According to WC, barium carbide (No. 12) (same cell size and shape as CaC₂) has a calculated energy gap of 1.0 eV. At the HSE06 level, Ag₃AuCd₂O₈ (No. 2) shows a calculated energy gap of 2.2 eV. At the HSE06 level, CsCaSbCl₆ (No. 149) (+0.5% isotropic strain within the (0001) plane) shows a calculated energy gap of 4.4 eV. According to HSE06, InGa₄P₃Sb₂ (No. 44) (+0.8% [001] uniaxial strain) has a calculated energy gap of 0.7 eV. At the M05-2X level, MgPbZn2Se4 (I-42m) shows a calculated energy gap of 3.9 eV. At the SCAN+rVV10 level, rhombohedral antimony telluride (No. 166) shows a calculated energy gap of 0.0 eV. As measured, Sb2Te3 (R-3m) has a band gap of 0.2 eV (layered quintuple-layer structure, scanning tunneling spectroscopy). According to LDA, Te₂SbAsCl₂ (No. 8) (same cell size and shape as Te₂BiAsCl₂) has a calculated energy gap of 0.6 eV. According to HSE06, CeAu2In (Fm-3m) has a calculated energy gap of 0.0 eV. According to PBEsol, Cs₂CuAuCl₂Br₄ (No. 139) (-3% strain along [100], no Poisson relaxation) has a calculated energy gap of 0.4 eV. According to r2SCAN, K₂LiYb₃S₆ (No. 12) (remark: doubtful: a missing or small moment may come from starting with too little spin, or none) has a calculated energy gap of 0.0 eV. At the HSE12 level, Cd₃SSe₂ (No. 156) shows a calculated energy gap of 1.8 eV. According to HSE06, GaAlAs₂ (No. 156) has a calculated energy gap of 1.6 eV. At the HSE06 level, Mg2Pt3Si (R-3m) shows a calculated energy gap of 0.0 eV. According to HSE06, MoSn₃S₄Se₄ (No. 6) has a calculated energy gap of 0.0 eV. At the PBEsol level, Ag₂YGaGeO₆ (No. 5) (at a pressure of 1.5 GPa) shows a calculated energy gap of 1.3 eV. According to HSE06, CsY₅S₈ (No. 12) (-2.4% isotropic strain within the (001) plane) has a calculated energy gap of 3.0 eV. At the r2SCAN level, Au₃TeSe₃Br (No. 160) (same cell size and shape as Ag₃TeSe₃Br) (remark: doubtful: the cell's symmetry or starting geometry may have kept it from a lower structure) shows a calculated energy gap of 0.0 eV. At the r2SCANh level, In4AlP3As2 (I-4m2) (on the lattice of In4AlP3Sb2) shows a calculated energy gap of 0.9 eV. At the r2SCAN level, AuAg (P21/m) shows a calculated energy gap of 0.0 eV. According to r2SCAN+D4, MgCdHgTe₃ (No. 20) has a calculated energy gap of 1.1 eV. At the rev-vdW-DF2 level, silver tricyanomethanide (No. 46) (+0.8% isotropic strain within the (010) plane) shows a calculated energy gap of 3.4 eV. According to LDA, a sheet of Hf4ZrSe10 (+3% biaxial strain in its plane) has a calculated energy gap of 0.9 eV. At the HSE06 level, LaCoGe (No. 129) (magnetic ordering: ferromagnetic) shows a calculated energy gap of 0.0 eV. At the B1WC level, sulfur (No. 14) shows a calculated energy gap of 3.3 eV. As measured, S (Fddd) has a band gap of 2.6 eV (300 K). According to DD-r2SCANH, C5H5FBrN (P21/m) (at 3 GPa) has a calculated energy gap of 4.8 eV. According to HSE06, Ruddlesden-Popper strontium orthostannate (No. 139) (at a pressure of 6 GPa) has a calculated energy gap of 5.0 eV. When Sr2SnO4 (Cmce) at ambient pressure is measured, the optical gap is 4.6 eV (roughly, at an unstated temperature, by optical absorption). According to HSE06, Sr₃Fe₂O₄Cl₂ (No. 139) has a calculated energy gap of 0.0 eV. According to HLE17, Hg2Zn5S7 (I-4m2) has a calculated energy gap of 1.7 eV. At the MS2 level, fcc Ir (Fm-3m) (-1.5% biaxial strain in the (110) plane) shows a calculated energy gap of 0.0 eV. Measurements on unstrained Ir (fcc, Fm-3m) find a band gap of 0 eV (a metal, no gap). According to r2SCAN, VGeO₄ (No. 109) has a calculated energy gap of 0.8 eV. According to HSE06, TlHgSbBr₆ (No. 149) has a calculated energy gap of 2.7 eV. At the r2SCAN level, Ba₃SrGe₂O₆ (No. 164) (-1% isotropic strain within the (10-10) plane) shows a calculated energy gap of 2.7 eV.